{"compound": "tetragonal Cu1 Eu1 F1 S1", "space_group": "P4/nmm, tetragonal", "system": "under uniaxial strain of -1% in the [001] direction", "observed": "unstrained Cu1 Eu1 F1 S1 (P4/nmm): volume 16.85 Å³/atom (diffraction)", "method": "GGA-PBEsol", "atomic volume [Å³/atom]": 15.5}
{"compound": "orthorhombic ordered Hf0.5Ti1.5MoGe2", "space_group": "Amm2, orthorhombic", "method": "PET-OMat-S (machine-learned potential)", "remark": "without LO-TO splitting", "top zone-centre optical mode [cm⁻¹]": 312}
{"compound": "rhombohedral Co4 In3 Mn1", "space_group": "R-3m, rhombohedral", "method": "GGA-PBEsol", "density of states within about 0.2 eV of the Fermi energy [states/eV per atom]": 0.716, "spin polarization near the Fermi level [%]": 18.55, "maximum local spin moment [Bohr magnetons]": 3.190}
{"compound": "cubic C6 Co1 Cs2 N6 Na1", "space_group": "Fm-3m, cubic", "system": "+3.6% biaxial strain in (001), no Poisson relaxation", "method": "HSE", "remark": "doubtful", "conduction-band effective mass [m_0]": 5.93}
{"compound": "Mg3HgTeSe3", "space_group": "Imm2", "method": "SCAN", "remark": "doubtful: it includes the strain energy of another functional's geometry", "formation energy per atom [eV atom⁻¹]": -1.02}
{"compound": "NaCuMnSe2", "space_group": "Cm", "method": "GGA-PBEsol", "formation energy per atom [eV atom⁻¹]": -0.55}
{"compound": "half-Heusler ErNiSb", "system": "(110) biaxial strain, ε = +2%", "method": "r²SCAN", "magnetic moment [Bohr magnetons per atom]": 1.00}
{"compound": "rhombohedral Cl6 La1 Li2 Rb1", "space_group": "R-3, rhombohedral", "method": "HSE", "calculated band gap [eV]": 6.77}
{"compound": "CuSF", "space_group": "C2/m", "method": "rVV10", "remark": "without LO-TO splitting", "top zone-centre optical mode [cm⁻¹]": 501}
{"compound": "tetragonal Co2 Ni1 W1", "space_group": "P4/mmm, tetragonal", "method": "PBEsol+SOC", "remark": "doubtful: the average over energy may be far from the value at the Fermi level itself, and can even change the other way", "density of states within about 0.2 eV of the Fermi energy [states/eV per atom]": 0.532}
{"compound": "orthorhombic As3 Cd2 Cs1 Mg2", "space_group": "Pmmm, orthorhombic", "method": "SevenNet-l3i5 (machine-learned potential)", "atomic volume [Å³/atom]": 28.4}
{"compound": "Ti5Co2", "space_group": "C2/c", "system": "at 10 GPa", "method": "r²SCAN", "remark": "doubtful: the cell's symmetry or starting geometry may have kept it from a lower structure", "density of states within about 0.4 eV of the Fermi energy [states/eV per atom]": 0.919}
{"compound": "monoclinic Cl6 In1 La1", "space_group": "C2/c, monoclinic", "system": "in the unit cell of YInCl6", "method": "rev-vdW-DF2", "conduction-band effective mass [m_0]": 0.82}
{"compound": "Bi3InSe6", "space_group": "R-3m", "system": "R-3m order with 0% unlike pairs", "method": "rev-vdW-DF2", "atomic volume [Å³/atom]": 28.1}
{"compound": "monoclinic Au2 Pd6 V1", "space_group": "C2/m, monoclinic", "system": "sheared by +1.5% between the [001] and [010] axes", "method": "r²SCAN", "density of states within about 0.2 eV of the Fermi energy [states/eV per atom]": 0.797, "spin polarization near the Fermi level [%]": 33.72, "maximum local spin moment [Bohr magnetons]": 1.910, "E(ε) − E(0) [meV/atom]": 0.872, "shear stress component [GPa]": 1.210}
{"compound": "monoclinic ordered Sr0.5Ca0.5Ni2F6", "space_group": "C2/m, monoclinic", "system": "(001) biaxial strain, ε = +2%", "method": "HLE16", "maximum local spin moment [Bohr magnetons]": 1.637}
{"compound": "orthorhombic Al2 Co3 Ir2 Pt1", "space_group": "Pmmm, orthorhombic", "method": "HSE", "magnetic moment [Bohr magnetons per atom]": 0.88}
{"compound": "rhombohedral Ag2 O6 Sn1 W1", "space_group": "R3, rhombohedral", "method": "CHGNet 0.3.0+D3(BJ) (machine-learned potential)", "lowest optical-branch frequency at the BZ center (negative for an imaginary mode) [cm⁻¹]": 59.95}
{"compound": "hexagonal Co12 Mo2 Ta1 W1", "space_group": "P-6m2, hexagonal", "system": "(0001) biaxial strain, ε = +1%", "method": "r²SCAN", "atomic volume [Å³/atom]": 11.6}
{"compound": "trigonal Nb3 S4 Se4 Ti1", "space_group": "P3m1, trigonal", "system": "pressurized to 4.5 GPa", "method": "PBEsol+DMFT", "largest persistent d-electron local moment in the paramagnet [Bohr magnetons]": 0.264, "maximum instantaneous local moment of a d shell [Bohr magnetons]": 1.701, "quasi-particle mass in units of the bare band mass": 1.164}
{"compound": "monoclinic Ag1 Ta5", "space_group": "C2/m, monoclinic", "method": "GGA-PBEsol", "atomic volume [Å³/atom]": 17.6}
{"compound": "trigonal Mn1 O3 Zn2", "space_group": "P-3m1, trigonal", "method": "r²SCAN", "maximum local spin moment [Bohr magnetons]": 4.499}
{"compound": "SrMg2SnGe", "space_group": "I4mm", "method": "PET-MAD-S 1.6 (machine-learned potential)", "formation energy per atom [eV atom⁻¹]": -0.54}
{"compound": "gamma-MnS", "system": "↑↑↓↓ spin order", "observed": "MnS (wurtzite, P63mc): ordered moment 5 μB (for Mn)", "method": "r²SCAN", "maximum local spin moment [Bohr magnetons]": 4.268, "energy relative to the solution from a ferromagnetic initial guess [meV per Mn atom]": -64.38}